DFT results

r2SCANh predicts that Ag$_{4}$K$_{2}$S$_{3}$ in C2/m has a calculated minimum vertical gap between the valence and conduction bands of 0.94 eV, a calculated E$_{g}$^SOC of 0.93 eV, a theoretical density of 4.88 g/cm³ and a decomposition energy (negative if stable) of -10 meV/atom.
DFT-HSE06 gives MgCu$_{2}$SiSe$_{4}$ in Pmn2$_{1}$ a calculated minimum vertical gap between the valence and conduction bands of 2.11 eV, a calculated E$_{g}$^SOC of 2.08 eV, a theoretical density of 4.61 g/cm³ and a decomposition energy (negative if stable) of -16 meV/atom. In experiments on it, the density is 4.676 g/cm³ (orthorhombic, single crystal, calculated from X-ray cell).
DFT-HSE06 gives RuAsTe in P2$_{1}$/c a calculated minimum vertical gap between the valence and conduction bands of 1.86 eV.
DFT-HSE06 predicts that hexagonal dilithium peroxide in P6$_{3}$/mmc has a calculated minimum vertical gap between the valence and conduction bands of 4.44 eV. In the lab, it shows an optical gap of 3.0 eV (powder, 295 K, UV/Vis diffuse reflectance).
DFT-HSE06 predicts that lithium calcium germanate in I$\bar{4}$2m has a calculated minimum vertical gap between the valence and conduction bands of 6.29 eV and a calculated E$_{g}$^SOC of 6.22 eV.
DFT-HSE06 gives LiCaGaN2 in P21/c a calculated minimum vertical gap between the valence and conduction bands of 3.50 eV.
DFT-HSE06 predicts that InAsTe$_{3}$ in P2$_{1}$/c has a calculated minimum vertical gap between the valence and conduction bands of 1.03 eV and a calculated E$_{g}$^SOC of 0.59 eV.
DFT-HSE06 gives ScIn3S6 in I41/amd a calculated minimum vertical gap between the valence and conduction bands of 1.90 eV and a calculated E$_{g}$^SOC of 1.81 eV.
DFT-HSE06 predicts that (XeF2)(IF5) in I4/m has a calculated minimum vertical gap between the valence and conduction bands of 5.05 eV and a calculated E$_{g}$^SOC of 4.78 eV.
DFT-HSE06 predicts that K$_{2}$Sb$_{4}$O$_{11}$ in C2/m has a calculated minimum vertical gap between the valence and conduction bands of 3.93 eV.
DFT-HSE06 predicts that NbTl$_{3}$O$_{4}$ in Imm2 has a calculated minimum vertical gap between the valence and conduction bands of 3.82 eV.
DFT-HSE06 predicts that strontium magnesium diphosphate in P2$_{1}$/c has a calculated minimum vertical gap between the valence and conduction bands of 7.39 eV.